DFT results

hybrid DFT (HSE06) gives Ag2CdGeSSe3 in P1 a relative energy E_rel (reference: Cm ordering) of 0.980 meV/atom.
r2SCAN+D3(BJ) gives InSiS3 in P-31m, trigonal a hole effective mass mh* harmonically averaged over directions of 1.648 m_e.
rVV10 gives C14H16Cl2N2O6 in P-1, triclinic a V/N of 9.5 Å3/atom. Experiment gives it a volume of 9.91 Å³/atom (180 K, diffraction).
DFT (r2SCAN) predicts that CaMgAl4 in F-43m has a Voigt-Reuss-Hill Poisson ratio ν_VRH of 0.304, a polycrystalline longitudinal sound velocity of 6.524 km s⁻¹, a polycrystalline shear wave velocity of 3.460 km s⁻¹ and a Debye characteristic temperature from elastic data of 424.9 K.
DFT (PBEsol) predicts that Y4AlP5 in I4/m, tetragonal has an average DOS within approximately ±0.2 eV of the Fermi level of 0.120 states/eV per atom.
DFT (PBEsol) gives Cs2US4 in I4/mmm, tetragonal a B0 of 29 GPa.
AM05 predicts that HfNb3Co8Ru4 in Pm-3m (remark: doubtful: it includes the strain energy of another functional's geometry) has a heat of formation of 0.09 eV atom⁻¹.
DFT (PBEsol) gives magnesium selenide in R3m, rhombohedral an average electron effective mass of 0.19 m_e.
DFT (PBEsol) gives Cu2SnO2Te in Imm2, orthorhombic (remark: doubtful: it relaxed to a cell whose proportions differ from the given one's by over 8%) a V/N of 16.5 Å3/atom.
hybrid DFT (HSE06) gives CuAuBi2Te6 in Cm, monoclinic (+1.6% uniaxial deformation along [001]) a calculated lowest direct band-gap energy E_dir of 0.632 eV, a strain energy of 1.318 meV/atom and a uniaxial normal stress (compression negative) of 0.777 GPa.
DFT (r2SCAN) gives BeCd2SeTe2 in Imm2, orthorhombic a heat of formation of -0.56 eV atom⁻¹.
MACE-MPA-0 (machine-learned potential) gives K2TlPO4 in Imm2, orthorhombic a minimum optical phonon frequency ω_min at the Γ point (imaginary modes negative) of 37.61 cm-1.